Calculated properties

Formula	Space group	Case	Functional	Remark	Result	observed
tetragonal AgAl2CuTe4	I-4	-	r²SCAN	without LO-TO splitting	highest optical phonon frequency at Γ 320 cm⁻¹	-
triclinic Br3CdCl3RbSb	P1	-	PBEsol	-	K0 12 GPa	-
monoclinic Cl2Se2Th	C2/m	-	optPBE-vdW	-	average volume per atom 30.6 Å^3/atom	-
gahnite (Al2O4Zn)	-	-2% biaxial strain parallel to (110)	rigid-ion Morse (force field)	-	average volume per atom 9.1 Å^3/atom	unstrained Al2O4Zn (Fd-3m): volume 9.44 Å³/atom (diffraction)
tetragonal Fe3ScTi2	P4/mmm	-	r²SCAN	-	mean density of states in a window of roughly ±0.4 eV centred on EF 0.715 states/eV per atom	-
orthorhombic ordered Rb0.5K0.5HI2	I222	-	r²SCAN	-	reciprocal of the direction-averaged inverse hole effective mass 0.842 m_0	-
orthorhombic Bi2O6Te	Ccce	-	EV93	-	average electronic part of the relative permittivity 5.559; n_avg (long-wavelength limit, mean over directions) 2.358	-
scheelite-type ScVO4	I41/a	+1% biaxial strain in the (110) plane	PET-OMAD-S (machine-learned potential)	-	strain energy 0.931 meV per atom; average in-plane stress (tensile positive) 1.451 GPa	-
LiLaScCd	F-43m	-	PET-OMat-S (machine-learned potential)	-	Hill-averaged shear modulus GH 13.89 GPa; aggregate Young's modulus Y (VRH) 37.40 GPa; C11 49.03 GPa; C12 36.40 GPa; C44 23.35 GPa; isotropic Poisson ratio (VRH) 0.346	-
trigonal ordered Hf0.8Zr0.2S1.2Se0.8	P3m1	-	PET-MAD-S 1.6+D3(BJ) (machine-learned potential)	-	average volume per atom 23.5 Å^3/atom	-
rhombohedral CdMgSe7Zn5	R3m	-	PET-OMat-S (machine-learned potential)	-	average volume per atom 24.9 Å^3/atom	-
hexagonal BaO3Pd	P6322	-	SevenNet-l3i5 (machine-learned potential)	-	K0 79 GPa	-